[LDA] beta-titanium(III) bromide, +2.4% (0001) biaxial strain: mean atomic volume = 25.4 Å3/atom [experiment: unstrained TiBr3 (R-3): volume 28.21 Å³/atom (diffraction)]
[PBE] TaWSi4 (C2/m): density of states N(E) averaged over approximately E_F ± 0.2 eV = 0.240 states/eV per atom
[SevenNet-0 (machine-learned potential)] CoPtGeSi (Pmn2_1, orthorhombic): mean atomic volume = 14.2 Å3/atom
[MS2] WVC2 (P3m1, trigonal), at the lattice parameters of WSiC2: calculated band gap = 0.00 eV
[PBE] Li4V2Ga (Pbam, orthorhombic): heat of formation = 0.32 eV/atom
[PET-MAD-S 1.6 (machine-learned potential)] B4P2AsSb (Cm, monoclinic): frequency of the lowest Γ-point optical mode (negative values denote imaginary frequencies) = 135.7 1/cm
[PBEsol] LiMg (P4/mmm, tetragonal), at the lattice parameters of LiBi: mean nearest-neighbour (NN) spacing = 3.154 Å, average of the 12 shortest interatomic distances from the Mg site = 3.203 Å
[PET-OMat-S (machine-learned potential)] Li3CrS4 (P-43m): G_H = 4.37 GPa, isotropic Young's modulus in the Voigt–Reuss–Hill (VRH) scheme = 11.70 GPa, elastic stiffness constant C11 = 27.51 GPa, elastic stiffness constant C12 = 4.18 GPa, elastic stiffness constant C44 = 1.94 GPa, Poisson's ratio (Hill) = 0.337